First-principles data

| formula | space group | functional | result | experiment |
|---|---|---|---|---|
| B1 LiCl | - | rev-vdW-DF2 | calculated smallest direct gap 6.369 eV | band gap = 9.4 eV |
| PtPdNi$_2$ | C2/m, #12 | EAM (force field) | volume 12.8 Å³ per atom | - |